DFT results

| crystal | space group | expt. | functional | volume [Å³/atom] |
|---|---|---|---|---|
| monoclinic (Se₂S₆)(I₂) | Cm | - | r2SCAN+rVV10 | 32.7 |
| CaEu(CO3)2 | P21/m | - | r2SCAN meta-GGA | 12.5 |
| tetragonal SrPdGe₃ | I4mm | - | r2SCAN meta-GGA | 20.6 |
| hexagonal ZrNb₂B₆ | P6/mmm | - | r2SCAN meta-GGA | 9.6 |
| UON | F-43m | - | GGA-PBEsol | 12.2 |
| tetragonal Zr₅Si₂O₄S₄ | I4/mmm | - | GGA-PBE | 14.7 |
| hexagonal BaAlSn | P6₃/mmc | - | r2SCAN meta-GGA | 32.6 |
| MoTcO5 | P4/n | - | r2SCAN+U | 12.9 |
| Co3Ga3Ge | R3m | - | r2SCAN meta-GGA | 12.7 |
| PCl4 | Cm | - | r2SCAN+D4 | 29.4 |
| ZrMn2Fe4Ga6 | Immm | - | r2SCAN meta-GGA | 14.0 |
| tetragonal TlReCl₆ | P4₂/mmc | - | r2SCAN+rVV10 | 27.7 |
| tetragonal Li₂MnCuP₂ | I-42d | - | r2SCAN meta-GGA | 14.9 |
| orthorhombic KSbTeO₆ | Imma | - | r2SCAN meta-GGA | 14.5 |
| Al2Nb7O11 | P-3m1 | - | r2SCAN meta-GGA | 11.4 |
| monoclinic LaCuS₂ | P2₁/c | volume = 20.86 Å³/atom (diffraction) | GGA-PBE | 20.9 |
| tetragonal NaCuFe₂S₄ | I-4 | - | r2SCAN meta-GGA | 20.1 |
| Ba2NiIrO6 | P63mc | - | r2SCAN+U | 13.7 |
| T′-lanthanum copper oxide | - | La2CuO4 (Cmce): volume = 13.63 Å³/atom (diffraction) | HSE06 hybrid DFT | 14.3 |
| orthorhombic NaRh₂P₂ | Pnma | - | r2SCAN+rVV10 | 18.4 |
| tetragonal TbIrSi₃ | I4mm | - | GGA-PBE | 17.3 |
| cubic Rb₃YCl₆ | Fm-3m | - | r2SCAN+rVV10 | 35.8 |
| tetragonal lanthanum zinc titanate | I4/m | La2ZnTiO6 (P21/c): volume = 12.33 Å³/atom (diffraction) | r2SCAN meta-GGA | 12.2 |
| LiPN2 | I-42d | volume = 9.31 Å³/atom (diffraction) | GGA-PBE | 9.5 |